When Rb₃ClBr₂ (P3̄m1, no. 164) (on the lattice of Cs3ClBr2) is calculated with PBEsol+SOC, the lowest optical-branch frequency at the BZ center (negative for an imaginary mode) is 30.94 cm⁻¹.
When CsC₂O₂ (C2/m, no. 12) (+2.4% uniaxial strain along [010]) is calculated with DFT-r2SCAN, the unit-cell parameter a is 11.13 Å, the lattice constant b is 7.187 Å, the c is 4.724 Å, the volumetric mass density is 3.324 g/cc, the average nearest-neighbor distance is 1.613 Å and the shortest bond length from Cs to its first coordination sphere is 3.059 Å. In experiments on CsC2O2 (C2/m), a = 11.177, b = 7.045, c = 4.742 Å (295 K, X-ray powder diffraction, on the paper's own axes).
When ScNi₄Ga (F4̄3m, no. 216) is calculated with SevenNet-0 (machine-learned potential) (remark: without LO-TO splitting), the ω_max(Γ) is 348 cm⁻¹.
When Nb₃C (Cmcm, no. 63) is calculated with vdW-DF2, the E_f is -0.09 eV/atom.
When Hf₃TiO₈ (C2/m, no. 12) is calculated with DFT-PBEsol, the E_f is -3.39 eV/atom.
When Sc₃GaO (Pm3̄m, no. 221) is calculated with LAK, the D(E) averaged from about 0.2 eV below to about 0.2 eV above EF is 0.638 states/eV per atom.
We ran DFT (LDA) on scheelite-type KTcO4 (I41/a) and found that its cell volume per atom is 15.3 Å³/atom. Measurements on it find a volume of 16.99 Å³/atom (diffraction).
When Cs₃TaS₂Se₂ (Fmm2, no. 42) is calculated with DFT-PBEsol, the cell volume per atom is 37.6 Å³/atom.